First-principles data

rhombohedral BiFeO3 (R3c)
functional: r²SCAN
largest spin moment on one atom: 3.956 μB
expt.: ordered moment 3.75 μB (R3c, for Fe)

tetragonal SrGdF<sub>5</sub> (P4/mmm)
functional: r²SCAN
largest spin moment on one atom: 6.751 μB

monoclinic Ti<sub>2</sub>NbVO<sub>8</sub> (P2/m), (001) biaxial strain, ε = +0.5%
functional: r²SCAN
largest spin moment on one atom: 1.724 μB
energy relative to the unstrained cell: 0.175 meV/atom
mean in-plane stress, positive in tension: 0.751 GPa

tetragonal NaMnAsO<sub>4</sub> (I-4), 120° spin spiral
functional: HSE
largest spin moment on one atom: 4.502 μB
energy relative to the parallel start: -2.240 meV per Mn atom

rhombohedral Cr<sub>3</sub>GaTiSe<sub>8</sub> (R3m), parallel spins
functional: M06-SX
largest spin moment on one atom: 3.257 μB

orthorhombic CrFCl<sub>2</sub> (Immm)
functional: r2SCAN+rVV10+SOC
largest spin moment on one atom: 2.905 μB
largest orbital moment on one atom, in size: 0.022 μB

PbMnZnF6 (P312), on the lattice of BaMnZnF6
functional: r²SCAN
largest spin moment on one atom: 4.614 μB

defect chalcopyrite MnGa<sub>2</sub>Se<sub>4</sub>, parallel spins
functional: SOGGA
largest spin moment on one atom: 4.166 μB
expt.: MnGa2Se4 (I-4): ordered moment 4.8 μB (for Mn, neutron powder diffraction at 4.2 and 3 K)

monoclinic Sr<sub>2</sub>VO<sub>3</sub> (C2/m)
functional: PBEsol+SOC
largest spin moment on one atom: 2.315 μB
largest orbital moment on one atom, in size: 0.029 μB

rhombohedral MnInF<sub>6</sub> (R-3m)
functional: HISS
largest spin moment on one atom: 2.613 μB

tetragonal Nb<sub>2</sub>VPt (P4<sub>2</sub>/mmc), ferromagnetic (110) planes stacked antiferromagnetically
functional: GGA-PBEsol
remark: doubtful
largest spin moment on one atom: 0.239 μB

rhombohedral Li<sub>2</sub>MnTeO<sub>6</sub> (R3), parallel spins
functional: HSE
largest spin moment on one atom: 2.932 μB

triclinic MnGe<sub>2</sub>O<sub>5</sub> (P-1)
functional: GGA-PBEsol
remark: not the ground state
largest spin moment on one atom: 4.462 μB

MoVTe4 (P-3m1)
functional: HSE
largest spin moment on one atom: 1.450 μB

Nd2Zr2O7 (C2/m), on the lattice of Gd2Zr2O7
functional: HLE16
largest spin moment on one atom: 3.149 μB
expt.: unstrained Nd2Zr2O7 (cubic pyrochlore, Fd-3m): ordered moment 1.26 μB (for Nd, 0.1 K, neutron diffraction)

HfVO4 (C2/m), +2.4% biaxial strain in the (001) plane
functional: HSE
largest spin moment on one atom: 1.020 μB
energy relative to the unstrained cell: 13.54 meV/atom
mean in-plane stress, positive in tension: 6.991 GPa

CoNbO3 (R-3)
functional: GGA-PBEsol
remark: not the ground state
largest spin moment on one atom: 1.958 μB

ScVCr2O6 (R3)
functional: LDA
remark: not the ground state
largest spin moment on one atom: 2.784 μB

MnC18N5H16O4 (P-1), under uniaxial strain of +3% in the [001] direction
functional: mBEEF
largest spin moment on one atom: 3.671 μB

TiAlO3 (Pnma), under uniaxial strain of +3% in the [010] direction
functional: HSE
largest spin moment on one atom: 0.912 μB

Th3P4-type U<sub>3</sub>Sb<sub>4</sub>, (111) biaxial strain, ε = +0.8%
functional: r²SCAN
largest spin moment on one atom: 2.246 μB
expt.: unstrained U3Sb4 (Th3P4 type, I-43d): ordered moment 1.72 μB (for U, U1-4 sites, net moment along [001])

monoclinic OsS<sub>2</sub>Cl<sub>12</sub> (C2/m)
functional: HSE
remark: doubtful: the result may have an error that comes from the set-up or the analysis
largest spin moment on one atom: 1.395 μB

Nb2CoIrPd8 (P-4m2)
functional: GGA-PBEsol
largest spin moment on one atom: 1.882 μB

orthorhombic Na<sub>2</sub>FeBr<sub>4</sub> (Cmmm), magnetic ordering: UUD
functional: GGA-PBEsol
largest spin moment on one atom: 3.453 μB